Simulation summary

* CoSr2AsO6 [I4/m]: r²SCAN (remark: not the ground state) maximum atom-resolved spin moment 3.002 Bohr magnetons
* Sb4S2Se3Te [Pm], keeping the In4S2Se3Te lattice: LDA calculated E_gap 0.2 eV
* SrCaMg2Ag4 intermetallic [Pmm2], (010) biaxial strain, ε = +1.2%: r²SCAN mean density of states in a window of roughly ±0.2 eV centred on EF 0.444 states/eV per atom, E(ε) − E(0) 1.281 meV/atom, avg. in-plane stress (+ = tension) 0.783 GPa
* lanthanum zinc iridium oxide La2ZnIrO6 [P21/c], at 7.5 gigapascals: r²SCAN V/N 12 Å³ per atom
* scandium indium nitride Sc4In3N7 [I4/mmm], at 6 gigapascals: r²SCAN conduction-band effective mass 0.33 m₀
* CaCePd2As2 [Pmma]: r²SCAN magnetization M 0.1 μB/atom
* lanthanum aluminum telluride La2AlTe [R-3m]: SevenNet-l3i5 (machine-learned potential) (remark: doubtful: it relaxed to a cell whose proportions differ from the given one's by over 8%; without LO-TO splitting) ω_max(Γ) 182 cm⁻¹
* Ti2Zr3S7Se3 [P3m1]: LDA mean density of states in a window of roughly ±0.4 eV centred on EF 0.286 states/eV per atom
* MoIrCu4 intermetallic [F-43m]: AM05 E_form 0.1 eV/atom
* TiV3Co8 [P-4m2]: r²SCAN E_form -0.1 eV/atom
* strontium bismuth hafnium oxide SrBi2HfO6 [R3]: DD-RSH-CAM calculated E_gap 4.9 eV
* zirconium titanium telluride ZrTi3Te8 [R-3m]: HSE06+D3(BJ) bulk modulus K 37 GPa
* WCo4Rh4 [Cm], +1% biaxial strain in the (100) plane: r²SCAN mean density of states in a window of roughly ±0.2 eV centred on EF 1.009 states/eV per atom, spin polarisation in the vicinity of the Fermi level -44.22 %, maximum atom-resolved spin moment 1.953 Bohr magnetons
* CeGa intermetallic [R-3m]: PBEsol+D3(BJ) V/N 20 Å³ per atom
* defect chalcopyrite CdAl2S4 [I-4]: PBEsol V/N 22 Å³ per atom [measured: volume 22.82 Å³/atom (diffraction)]
* BaSeBr [Immm]: HSE06 unit cell dimension a 4.638 Å, lattice parameter b 6.217 Å, unit-cell edge length c 15.46 Å, mass per unit volume 4.414 g/cm^3, mean NN distance 2.982 Å
* YLuSb [P4/nmm]: PBEsol bulk modulus K 70 GPa
* BiF3 [P63/mmc], at 10 GPa: HSE06 unit cell dimension a 3.990 Å, unit-cell edge length c 7.021 Å, mass per unit volume 9.125 g/cm^3, mean NN distance 2.307 Å, minimum first-shell distance around Bi 2.304 Å, maximum first-shell bond length around bismuth 2.597 Å [measured: BiF3 (phase not stated) at ambient pressure: density 8.3 g/cm³]
* lutetium molybdenum carbide Lu2Mo2C3 [C2/m]: PBEsol+SOC mean density of states in a window of roughly ±0.2 eV centred on EF 0.315 states/eV per atom
* GaYCO [R-3m]: SCAN+rVV10 E_form -1.6 eV/atom
* Sc2GeTe [P-3m1]: BEEF-vdW (remark: doubtful: it includes the strain energy of another functional's geometry) E_form -0.9 eV/atom
* CoAu3In3Sn [Pmm2], spins alternating (100) planes: r²SCAN (remark: doubtful: it includes the strain energy of another functional's geometry) total energy with respect to the ferromagnetically initialised solution 99.81 meV per Co atom
* Na2AuCoO4 [Pm], at 4 GPa: r²SCAN maximum atom-resolved spin moment 1.582 Bohr magnetons
* TaW4Cr4 intermetallic [I4/mmm], (001) biaxial strain, ε = +2%: r²SCAN unit cell dimension a 9.334 Å, unit-cell edge length c 3.010 Å, mass per unit volume 14.23 g/cm^3, mean NN distance 2.619 Å, minimum first-shell distance around Ta 2.708 Å, maximum first-shell bond length around tantalum 3.054 Å
* Al2PSb [P3m1]: r²SCAN V/N 25 Å³ per atom
* CuIrCoSn intermetallic [F-43m]: SevenNet-0 (machine-learned potential) V/N 14 Å³ per atom
* tantalum oxide Ta2O5 [Cmmm], +5.4% shear, axes [001] and [100]: r²SCAN E(ε) − E(0) 8.481 meV/atom, shear stress τ 3.655 GPa
* Ag2CuSn [P3m1]: PBEsol mean density of states in a window of roughly ±0.2 eV centred on EF 0.345 states/eV per atom
* PtCu5 intermetallic [Cmmm], at 5 gigapascals: SevenNet-l3i5 (machine-learned potential) bulk modulus K 207 GPa
* PrTeCl [P4/nmm]: PBEsol magnetization M 0.7 μB/atom
* titanium zirconium platinum sulfide TiZrPtS6 [P3m1]: N12 (remark: doubtful: it includes the strain energy of another functional's geometry) E_form -0.9 eV/atom
* ZrSeTe [P21/m]: vdW-DF2 (remark: doubtful: it includes the strain energy of another functional's geometry) energy difference ΔE with respect to the C2/m ordered configuration 5.262 meV/atom